{"formula": "InSeBr", "sg": "P3m1, trigonal", "xc": "PET-OMat-S+D3(BJ) (machine-learned potential)", "average volume per atom [Å3/atom]": 28.0}
{"formula": "Cu2CdSnSe4 (copper cadmium tin selenide)", "sg": "Fmm2, orthorhombic", "xc": "PET-OMAD-S (machine-learned potential)", "average volume per atom [Å3/atom]": 24.0, "experiment": "Cu2CdSnSe4 (I-42m): volume 24.26 Å³/atom (diffraction)"}
{"formula": "ordered BaAl1.5Ga0.5Se4", "sg": "Pm, monoclinic", "xc": "N12", "average volume per atom [Å3/atom]": 28.5}
{"formula": "In3GaAs4", "sg": "Amm2", "case": "+4.5% biaxial strain in the (001) plane", "xc": "r²SCAN", "average volume per atom [Å3/atom]": 29.9}
{"formula": "LiZn2GaO4", "sg": "I-42m", "xc": "LDA+U", "average volume per atom [Å3/atom]": 10.9}
{"formula": "CrMoAs2 (chromium molybdenum arsenide)", "sg": "Pmc21, orthorhombic", "case": "8 GPa", "xc": "PBEsol", "average volume per atom [Å3/atom]": 14.1}
{"formula": "C4H7BrINTe2", "sg": "Cc, monoclinic", "case": "+1% strain applied along the [001] axis", "xc": "PET-OMat-S (machine-learned potential)", "average volume per atom [Å3/atom]": 18.6}
{"formula": "Fe-Co-Pd compound Fe10CoPd", "sg": "C2/m, monoclinic", "xc": "PET-OMat-S (machine-learned potential)", "average volume per atom [Å3/atom]": 12.0}
{"formula": "AuNa2K3O2Te", "sg": "P-4m2, tetragonal", "case": "(001) in-plane biaxial strain of +1%", "xc": "HSE06", "average volume per atom [Å3/atom]": 27.4}
{"formula": "Au-Cu-Ga compound Au2CuGa", "sg": "P4/mmm, tetragonal", "xc": "PET-OMat-S (machine-learned potential)", "average volume per atom [Å3/atom]": 16.0}
{"formula": "HgWO4 (mercury tungsten oxide)", "sg": "I41/a, tetragonal", "xc": "PBEsol", "average volume per atom [Å3/atom]": 12.9, "experiment": "HgWO4 (C2/c): volume 13.47 Å³/atom (295 K, diffraction)"}
{"formula": "Li4ZrS4", "sg": "I-42m", "xc": "r²SCAN", "average volume per atom [Å3/atom]": 21.9}
{"formula": "LuTi3N4 (lutetium titanium nitride)", "sg": "P63/mmc, hexagonal", "xc": "HSE06", "average volume per atom [Å3/atom]": 10.1}
{"formula": "BaLa2O2 (barium lanthanum oxide)", "sg": "I4/mmm, tetragonal", "case": "(110) in-plane biaxial strain of +2%", "xc": "r²SCAN", "average volume per atom [Å3/atom]": 35.9}
{"formula": "Co-Mn-Ni compound Co7MnNi2", "sg": "P3m1, trigonal", "xc": "PBEsol", "remark": "doubtful", "average volume per atom [Å3/atom]": 10.3}
{"formula": "Co3Sn2Pd2Ni", "sg": "P-4m2", "xc": "MACE-MPA-0 (machine-learned potential)", "remark": "doubtful: it relaxed to a cell whose proportions differ from the given one's by over 8%", "average volume per atom [Å3/atom]": 14.4}
{"formula": "Nb-W-Cr compound NbWCr2", "sg": "Fm-3m, cubic", "xc": "r²SCAN", "average volume per atom [Å3/atom]": 14.1}
{"formula": "SnO2 (tin oxide)", "sg": "P-3m1, trigonal", "xc": "r2SCAN+D3(BJ)", "average volume per atom [Å3/atom]": 13.3, "experiment": "SnO2 (P42/mnm): volume 11.92 Å³/atom (diffraction)"}
{"formula": "InTi2N MAX phase", "case": "-1.6% strain applied along the [1-100] axis", "xc": "r²SCAN", "average volume per atom [Å3/atom]": 14.2}
{"formula": "TiPtS4", "sg": "I41md", "xc": "PBEsol", "average volume per atom [Å3/atom]": 18.6}
{"formula": "Fe-Sn compound FeSn4", "sg": "P4/mcc, tetragonal", "xc": "r²SCAN", "remark": "doubtful", "average volume per atom [Å3/atom]": 22.7}
{"formula": "NiAgPt", "sg": "Imma", "case": "at 4.5 GPa", "xc": "PBEsol", "average volume per atom [Å3/atom]": 13.9}
{"formula": "eta-AuSn4", "sg": "Ccce", "xc": "PET-OMAD-S (machine-learned potential)", "average volume per atom [Å3/atom]": 24.8, "experiment": "AuSn4 (Aea2): volume 24.84 Å³/atom (diffraction)"}
{"formula": "Bi2InMgPd8Mn4", "sg": "C2/m, monoclinic", "xc": "r²SCAN", "average volume per atom [Å3/atom]": 16.8}